[DFT (PBEsol)] ordered Ge0.25Si0.75 [C2/m, No. 12], external pressure of 3 GPa: lowest optical phonon at the zone centre (negative if imaginary) = 82.30 cm⁻¹
[GFN1-xTB (tight binding)] gallium phosphide (GaP) [I-4m2, No. 119]: volume = 18.3 Å³ per atom; vs expt.: GaP (F-43m): volume = 20.24 Å³/atom (diffraction)
[rSCAN] TiNbSe4 [Cmmm]: density of states at the Fermi level = 0.512 states/eV per atom
[PET-MAD-S 1.6 (machine-learned potential)] Al3MgB8 [Pmmm, No. 47]: bulk modulus = 180 GPa
[r2SCAN meta-GGA] Cr3Ge [Pm-3m, No. 221], -1.5% (111) biaxial strain: volume = 11.8 Å³ per atom
[DFT (PBE)] OsTiTe [F-43m, No. 216]: electron effective mass = 0.14 electron masses
[MACE-MPA-0+D3(BJ) (machine-learned potential)] ordered WS0.5Se1.5 [C2/m, No. 12], +1% (100) biaxial strain: volume = 20.3 Å³ per atom
[DFT (PBEsol)] Ca2Sc2CAs2 [P-6m2], +3.6% uniaxial strain along [0001]: computed band gap = 0.00 eV
[DFT (PBE)] K3GaSe3 [P21/c], -4.5% biaxial strain in the (010) plane: longest distance from K to its first shell of neighbours = 4.424 Å, strain normal to the (010) plane = 7.157 %
[DFT (PBEsol)] NbVAs2Cl2 [P2/m, No. 10]: volume = 19.0 Å³ per atom
[PET-OMAD-S (machine-learned potential)] B3SbN2As2 [P3m1]: volume = 12.8 Å³ per atom
[PET-MAD-S 1.6 (machine-learned potential)] AgCs2AsCl6 [P4/mmm, No. 123]: volume = 28.7 Å³ per atom